According to PET-OMAD-S (machine-learned potential), Li2O3Pt in C2/m, monoclinic (+1.5% uniaxial strain along [100]) has a volume of 9.3 A^3/atom.
According to r²SCAN, Ag2BiAsO6 in C2 (+1.2% uniaxial strain along [100]) has an energy relative to the unstrained structure of 0.831 meV atom⁻¹ and an axial stress under uniaxial loading (tensile positive) of 1.641 GPa.
According to rVV10, FeO3Ti in R3c, rhombohedral (remark: doubtful: it includes the strain energy of another functional's geometry) has a formation energy per atom of -2.38 eV atom⁻¹. In the lab, FeO3Ti (ilmenite, R-3) shows a formation enthalpy of -1236.6 kJ/mol (298.15 K).
At the GGA-PBEsol level, Cd2ClI2MgSb in Pm, monoclinic shows a shear sound speed (polycrystalline) of 1.193 km s⁻¹ and a Debye temperature from elastic constants of 119.9 K.
At the GGA-PBEsol level, Cl5InK2 in C2, monoclinic shows a formation energy per atom of -1.61 eV atom⁻¹.
According to HSE06, Mg2SnS3O in Cm has a theoretical minimum vertical band gap of 1.333 eV, a directionally averaged hole effective mass (harmonic mean) of 0.587 mₑ, a Voigt–Reuss–Hill shear modulus of 19.98 GPa, a Hill Young's modulus EH of 52.77 GPa, a ν_VRH of 0.321 and a polycrystalline longitudinal sound velocity of 4.942 km s⁻¹.
According to AM05, AuGeYZn2 in I4mm, tetragonal has a volume of 18.3 A^3/atom.
At the r²SCAN level, AlB3P3As in Pm shows a B0 of 130 GPa.
At the HSE06 level, CsCdSb in P4/nmm shows a theoretical band gap of 0.00 eV.
At the SCAN level, Ni2PdPtSi2 in P3m1, trigonal shows a volume of 13.1 A^3/atom.
At the r²SCAN level, CaBePH in P3m1 shows a wavenumber of the lowest-lying optical phonon at the Brillouin zone centre (negative if imaginary) of 221.4 cm^-1.
At the GGA-PBEsol level, SrO2 in Pa-3 shows a volume of 15.7 A^3/atom. In the lab, SrO2 (I4/mmm) shows a volume of 13.76 Å³/atom (diffraction).
At the HSE06+D3(BJ) level, Al4S4SeTe in Cm, monoclinic (-4.5% biaxial strain in the (100) plane) shows a theoretical minimum vertical band gap of 1.590 eV, an energy relative to the unstrained structure of 48.65 meV atom⁻¹ and an average in-plane stress (σxx + σyy)/2 (tensile > 0) of -8.742 GPa.
According to rSCAN, Hf3Se8W in P-6m2, hexagonal (on the lattice of WHf3S8) has an average DOS within approximately ±0.4 eV of the Fermi level of 0.191 states/eV per atom.
At the LDA level, HfN2OTi in I4mm, tetragonal (remark: doubtful) shows a conduction-band effective mass of 0.29 mₑ.
According to GGA-PBEsol, As4GeK4Si in I222, orthorhombic (remark: doubtful) has a static εr of 11.8.